DFT results

We ran PBE+U on monoclinic Fe4Bi3GdO12 (space group #6) and found that its largest spin moment on one atom is 6.840 μB.
When hexagonal Sn3Ge3N8 (space group #174) is calculated with PET-OMAD-S+D3(BJ) (machine-learned potential), the shear modulus (Hill average) is 56.86 GPa, the Young's modulus (Hill average) is 143.2 GPa, the elastic constant C11 is 162.8 GPa, the elastic constant C12 is 72.98 GPa, the elastic constant C13 is 38.37 GPa and the elastic constant C33 is 278.3 GPa.
We ran RPBE on rhombohedral Fe2BiScO6 (space group #146) and found that its computed band gap is 0.00 eV.
When tetragonal Pb3STe2 (space group #139) (+1.6% (001) biaxial strain, out-of-plane dimension fixed) is calculated with DFT (PBE), the energy relative to the unstrained cell is 5.459 meV/atom and the mean in-plane stress, positive in tension is 1.617 GPa.
When orthorhombic AlBNSb (space group #25) (at 4.5 gigapascals) is calculated with PBE+D3(BJ), the lattice constant a is 2.816 Å, the density is 5.001 g/cm³, the mean distance to the nearest neighbour is 1.761 Å, the shortest distance from B to its first shell of neighbours is 1.333 Å, the longest distance from B to its first shell of neighbours is 1.506 Å and the change in volume is -7.672 %.
We ran DFT (PBE) on monoclinic Mo2W2SeS7 (space group #8) and found that its hole mass (harmonic mean over directions) is 0.686 m_e.
We ran PET-OMAD-S (machine-learned potential) on orthorhombic Sn2GeSi5 (space group #25) and found that its shear modulus (Hill average) is 34.73 GPa and its Young's modulus (Hill average) is 89.17 GPa.
We ran bond-order (force field) on rhombohedral ZnCdTe2 (space group #160) (under biaxial strain of -4.5% in the (0001) plane) and found that its volume is 29.0 Å³/atom.
In the lab, InS (Pnnm) shows a highest zone-centre phonon of 317.6 cm⁻¹ (single crystal, 300 K, Raman scattering). When InS (space group R3m) is calculated with PET-MAD-S 1.6+D3(BJ) (machine-learned potential) (remark: without LO-TO splitting), the highest zone-center phonon frequency is 304 cm-1.
We ran DFT (PBEsol) on rhombohedral Ga2Cd3O6 (space group #160) and found that its lattice constant a is 3.331 Å, its lattice constant c is 45.44 Å, its density is 6.534 g/cm³, its mean distance to the nearest neighbour is 2.067 Å, its shortest distance from O to its first shell of neighbours is 1.923 Å and its longest distance from O to its first shell of neighbours is 2.207 Å.
When orthorhombic WTiO5 (space group #31) (under biaxial strain of -0.5% in the (001) plane) is calculated with HSEsol, the computed smallest direct gap is 3.030 eV.
We ran HSE06@PBE on rhombohedral WIn6O12 (space group #148) (+2% axial strain along [11-20] at fixed cross-section) and found that its computed band gap is 3.39 eV.
We ran DFT (PBEsol) on trigonal PtKS6I (space group #162) and found that its formation energy is 0.08 eV/atom.
We ran PET-OMat-S (machine-learned potential) on monoclinic Hf3Sn4GeN8 (space group #6) (under biaxial strain of +1% in the (100) plane) and found that its volume is 16.8 Å³/atom.
We ran MACE-MPA-0 (machine-learned potential) on rhombohedral TiMgO3 (space group #148) (same cell size and shape as MgSiO3) and found that its shear modulus (Hill average) is 102.4 GPa, its Young's modulus (Hill average) is 276.1 GPa, its elastic constant C11 is 462.4 GPa, its elastic constant C12 is 287.5 GPa, its elastic constant C13 is 214.7 GPa and its elastic constant C33 is 390.5 GPa.
We ran DFT (PBEsol) on orthorhombic VHf3O8 (space group #65) (same cell size and shape as Hf3ZrO8) and found that its net magnetic moment is 0.08 μB/atom.
When La2ScAlO6 (space group P4/mmm) (at 3 GPa) is calculated with MACE-MPA-0 (machine-learned potential), the volume is 12.1 Å³/atom.
We ran MACE-MPA-0 (machine-learned potential) on monoclinic Ta2LuAlO8 (space group #3) and found that its volume is 11.6 Å³/atom.
Experimentally, BN (hexagonal (h-BN), P63/mmc) has a smallest direct gap of 6.45 eV (film, doped, 300 K, photocurrent excitation spectroscopy). We ran HSE06@PBE on orthorhombic BN (space group #42) (-2% [010] uniaxial strain) and found that its computed smallest direct gap is 5.912 eV.
When orthorhombic H2TeO4 (space group #19) (under biaxial strain of -0.75% in the (001) plane) is calculated with PBE0@PBE, the computed smallest direct gap is 4.333 eV.
When monoclinic Ge3Si (space group #12) (under biaxial strain of -1.6% in the (100) plane) is calculated with DFT (PBE), the computed smallest direct gap is 0.493 eV.
When trigonal HfZr2Ca3O9 (space group #164) is calculated with DFT (PBE), the hole mass (harmonic mean over directions) is 1.417 m_e.
When InGaAlP3 (space group P3m1) (-1% biaxial strain in the (0001) plane) is calculated with r2SCAN meta-GGA, the computed smallest direct gap is 1.612 eV.
When tetragonal Cd2SeTe (space group #115) (under biaxial strain of +3% in the (001) plane) is calculated with DFT (PBEsol), the volume is 31.6 Å³/atom.
When monoclinic PtNbS4 (space group #10) is calculated with DFT-LDA, the density of states within about 0.2 eV of the Fermi level is 0.609 states/eV per atom.
When Cd3HgO4 (space group C2/m) is calculated with HSE06 hybrid DFT, the computed smallest direct gap is 1.384 eV.
When orthorhombic NbZr2HfSi4 (space group #47) is calculated with PET-MAD-S 1.6 (machine-learned potential), the volume is 17.5 Å³/atom.
When a freestanding sheet of Re2S3Se is calculated with DFT-LDA (remark: doubtful), the work function is 4.91 eV.
We ran r2SCAN meta-GGA on trigonal C5Si (space group #156) (under biaxial strain of +1.5% in the (0001) plane) and found that its mean electron effective mass is 0.42 m_e.
When monoclinic SiO2 (space group #15) (-4.5% [010] uniaxial strain) is calculated with Tersoff (force field), the energy relative to the unstrained cell is 6.597 meV/atom and the uniaxial stress, positive in tension is -2.864 GPa.
When trigonal AlLaO3 (space group #156) (same cell size and shape as GdAlO3) is calculated with PBE+D3(BJ), the lowest optical phonon at the zone centre (negative if imaginary) is 128.2 cm⁻¹.
We ran PET-OMat-S (machine-learned potential) on rhombohedral FeBiO3 (space group #161) (under biaxial strain of -0.5% in the (0001) plane) (remark: not the ground state) and found that its energy relative to the unstrained cell is 0.584 meV/atom and its mean in-plane stress, positive in tension is -1.457 GPa.